formula  symmetry  experimental value  functional  mean atomic volume [A^3/atom]
CuGaSTe  Cc  -  r2SCANh  22.6
strontium thioaluminate (SrAl2S4)  Cccm  -  r2SCAN  23.7
guanajuatite (bismuth selenide)  -  volume = 28.11 Å³/atom (diffraction)  r2SCAN+rVV10  28.4
Ba3Fe2TeO9  P63mc  -  r2SCAN+U  13.8
BaGa6Ir  P4/mmm  -  r2SCAN  20.0
B2 cesium auride  -  volume = 38.71 Å³/atom (diffraction)  r2SCAN  39.3
Sc4As3S  Pm-3m  -  r2SCAN  19.8
Cs3Na2I5  Immm  -  r2SCAN+rVV10  43.5